{"formula": "La2Ir3NiP4", "sg": "P-4m2", "case": "neutral Ir vacancy (5-fold site), 40-atom cell, from the pure elements", "xc": "r2SCAN", "formation enthalpy [eV]": 1.86}
{"formula": "monoclinic BaIrO3", "sg": "C2/m", "case": "Sb substituting for Ir (site 3 of 4), 1 in 6", "xc": "r2SCAN", "cell parameter a [Å]": 10.03, "cell length b [Å]": 5.781, "c-axis length [Å]": 15.38, "average bond length at the dopant site (6 nearest neighbors) [Å]": 2.000, "atomic volume change ΔΩ/Ω0 [%]": 1.675}
{"formula": "Cu5Sn", "sg": "Cmmm", "case": "(100) surface, 7.6 Å film", "xc": "PBEsol", "mean density of states in a window of roughly ±0.2 eV centred on EF [states/eV per atom]": 0.335}
{"formula": "Ca2Ge3O8", "sg": "C2/m", "xc": "SevenNet-l3i5 (machine-learned potential)", "min. optical phonon freq. at Γ (imag. as negative) [1/cm]": 125.6}
{"formula": "HfTaS2Se2", "sg": "P3m1", "case": "substitutional phosphorus impurity at the sulfur site (next to 3 Hf), 1 in 8", "xc": "r2SCAN", "mean density of states in a window of roughly ±0.4 eV centred on EF [states/eV per atom]": 0.350}
{"formula": "CoIrAl2O8", "sg": "Immm", "xc": "PBEsol", "remark": "doubtful", "volume [Å^3/atom]": 9.3}
{"formula": "ordered InAs0.2Sb0.8(100) surface", "sg": "I-4", "case": "5.1 Å film", "xc": "r2SCAN", "γ_surf [J m⁻²]": 0.74}
{"formula": "ZrNb2Co4Ge4", "sg": "Immm", "xc": "SevenNet-0 (machine-learned potential)", "ΔEf [eV per atom]": -0.49}
{"formula": "CuZn2AlS4", "sg": "I-42m", "case": "substitutional germanium impurity at the aluminum site, 1 in 5", "xc": "N12", "total magnetization of the cell [μB]": 0.926, "maximum local spin moment [μB]": 0.148}
{"formula": "pyrite-type iron ditelluride", "xc": "PBEsol", "volume [Å^3/atom]": 19.6, "experiment": "FeTe2 (Pnnm): volume = 21.44 Å³/atom (diffraction)"}
{"formula": "Fr2AsOF5", "sg": "I4mm", "case": "neutral francium vacancy, 36-atom cell", "xc": "HSE06", "calculated width of the largest electronic gap close to EF [eV]": 4.557, "calculated energy of the lowest unoccupied state relative to the highest occupied state [eV]": 0.092, "total magnetization of the cell [μB]": 1, "maximum local spin moment [μB]": 0.381}
{"formula": "CsCl-type PdAl", "case": "substitutional platinum impurity at the palladium site, 1 in 16", "xc": "r2SCAN+rVV10", "mean density of states in a window of roughly ±0.4 eV centred on EF [states/eV per atom]": 0.321}
{"formula": "Hg2GeTe4", "sg": "Fmm2", "xc": "r2SCAN+rVV10", "calculated band gap [eV]": 0.76, "experiment": "Hg2GeTe4 (I-4): band gap = 0.4 eV (polycrystal, Goldsmid-Sharp estimate from the measured Seebeck maximum)"}
{"formula": "CeTeCl(001) surface", "sg": "P4/nmm", "case": "8.1 Å film", "xc": "r2SCAN", "γ_surf [J m⁻²]": 0.39}
{"formula": "RaAg2SnS4", "sg": "I222", "xc": "PBEsol", "ΔEf [eV per atom]": -0.77}
{"formula": "Co2PdNi(11-20) surface", "sg": "P-6m2", "case": "6.4 Å film", "xc": "HSE06", "remark": "doubtful: the cells may be in different spin or electronic states, so their differences needn't come from the stated change", "E_vac − EF [eV]": 4.28}
{"formula": "SrPdNiGa5", "sg": "Imm2", "case": "(100) surface, 10.0 Å film", "xc": "HSE06", "calculated band gap [eV]": 0.00}
{"formula": "cadmium telluride", "sg": "Pbca", "xc": "HSE06", "ΔEf [eV per atom]": -0.56, "experiment": "CdTe (zincblende, F-43m): formation enthalpy = -100.8 kJ/mol (300 K)"}
{"formula": "Mn2FePtNi8", "sg": "Cm", "xc": "r2SCAN", "magnetic moment [Bohr magnetons per atom]": 1.36}
{"formula": "hexagonal yttrium indium oxide", "sg": "P63cm", "xc": "DSH", "calculated width of the largest electronic gap close to EF [eV]": 4.698, "calculated energy of the lowest unoccupied state relative to the highest occupied state [eV]": 4.698, "experiment": "band gap = 3.8 eV (powder, diffuse reflectance edge)"}
{"formula": "Pt12HfIn7", "sg": "P-6m2", "case": "close pair", "xc": "HSE06", "remark": "doubtful: it includes the strain energy of another functional's geometry", "pair interaction energy E_int (negative values indicate attraction) [eV]": -0.164}
{"formula": "Ti3Pt3Ge2Si", "sg": "Imm2", "case": "(100) surface, 8.3 Å film", "xc": "HSE06", "ionization potential (IP) [eV]": 4.40}
{"formula": "Ca2ZrO4(010) surface", "sg": "Pbam", "case": "19.6 Å film", "xc": "HSEsol", "ionization potential (IP) [eV]": 5.83}
{"formula": "β-indium monoselenide", "case": "substitutional carbon impurity at the indium site, 1 in 16", "xc": "rVV10", "remark": "doubtful: the moment doesn't fit the electron count, so bands are partly filled on this k-mesh", "total magnetization of the cell [μB]": 0.556, "maximum local spin moment [μB]": 0.074}
{"formula": "ScZrIn", "case": "(100)-oriented slab, about 8 Å thick", "xc": "r2SCAN", "mean density of states in a window of roughly ±0.2 eV centred on EF [states/eV per atom]": 1.004}
{"formula": "Y3IrPd2Al3(10-10) surface", "sg": "P-62m", "case": "6.0 Å film", "xc": "r2SCAN+SOC", "E_vac − EF [eV]": 2.89}
{"formula": "L12 TaCo3", "case": "substitutional magnesium impurity at the tantalum site, 1 in 8", "xc": "r2SCAN+SOC", "mean density of states in a window of roughly ±0.4 eV centred on EF [states/eV per atom]": 0.965}
{"formula": "Cd2GeAs4", "sg": "Pnma", "case": "substitutional mercury impurity at the cadmium site, 1 in 8", "xc": "r2SCAN", "energy of substitution [eV]": 0.60}
{"formula": "Ba2SbSnP", "sg": "P21/m", "xc": "TM", "remark": "doubtful: it includes the strain energy of another functional's geometry", "ΔEf [eV per atom]": -0.85}
{"formula": "ThFe4P12", "sg": "Im-3", "case": "neutral Fe vacancy, 34-atom cell", "xc": "r2SCAN", "average outward displacement of the defect's nearest neighbors [Å]": 0.059, "maximum host-atom displacement [Å]": 0.069}
{"formula": "Rb2PdH2(110) surface", "sg": "I4/mmm", "case": "9.0 Å film", "xc": "PBEsol", "γ_surf [J m⁻²]": 0.20}
{"formula": "Nb6Mo5Cu", "sg": "Immm", "case": "(001) surface, 6.7 Å film", "xc": "r2SCAN+SOC", "remark": "doubtful: it includes the strain energy of another functional's geometry", "γ_surf [J m⁻²]": 2.88}